{"compound": "orthorhombic Ba4Sb4Te11", "space_group": "#58", "method": "HSE06", "calculated band gap [eV]": 1.1}
{"compound": "rhombohedral TlNdTe2", "space_group": "#166", "method": "HSE06", "remark": "4f levels left out", "calculated band gap [eV]": 0.9}
{"compound": "monoclinic SrTeO3", "space_group": "#11", "method": "HSE06", "calculated band gap [eV]": 3.1}
{"compound": "LiSnTe2", "space_group": "C2/c", "method": "r2SCAN+rVV10", "calculated band gap [eV]": 0.0}
{"compound": "orthorhombic Bi3InO7", "space_group": "#20", "method": "HSE06", "calculated band gap [eV]": 0.4}
{"compound": "marcasite-type RuSb2", "measured": "band gap = 0.29 eV (marcasite, single crystal, electrical resistivity)", "method": "HSE06", "calculated band gap [eV]": 0.5}
{"compound": "rhombohedral HfNI", "space_group": "#166", "method": "HSE06", "calculated band gap [eV]": 1.8}
{"compound": "triclinic Be16Si16BiAs15P16", "space_group": "#1", "method": "r2SCANh", "calculated band gap [eV]": 1.6}